{"compound": "Ag2ZnSnS4", "space_group": "I-4", "method": "r2SCAN", "remark": "doubtful", "one-third of the trace of the high-frequency dielectric tensor": 6.764, "long-wavelength index of refraction (isotropic average)": 2.601}
{"compound": "MoN", "space_group": "P63/mmc", "system": "+2.4% biaxial strain in the (10-10) plane, other dimensions held", "method": "PBEsol", "softest optical mode frequency at q = 0 (negative if unstable) [cm-1]": 96.47}
{"compound": "Fr2MoOI5", "space_group": "I4mm", "system": "-3% uniaxial strain along [110]", "method": "PBEsol", "remark": "not the ground state", "maximum local spin moment [μ_B]": 0.414, "ΔE vs. the undeformed cell [meV per atom]": 1.102, "axial stress under uniaxial loading (tensile positive) [GPa]": -0.283}
{"compound": "W2IrRh5", "space_group": "Amm2", "method": "BEEF-vdW", "volume per atom [A^3/atom]": 15}
{"compound": "MgZn2SeTe2", "space_group": "I-4m2", "method": "HSE12", "calculated bandgap [eV]": 2.6}
{"compound": "TaVMoRh", "space_group": "F-43m", "method": "vdW-DF2", "volume per atom [A^3/atom]": 16}
{"compound": "CaAu2Ag2", "space_group": "I4/mmm", "method": "PBEsol", "remark": "without LO-TO splitting", "maximum zone-center phonon frequency (no LO-TO splitting) [cm-1]": 163}
{"compound": "C15 LaNi2", "space_group": "Fd-3m", "method": "r²SCAN+rVV10", "volume per atom [A^3/atom]": 16, "measured": "volume = 16.80 Å³/atom (diffraction)"}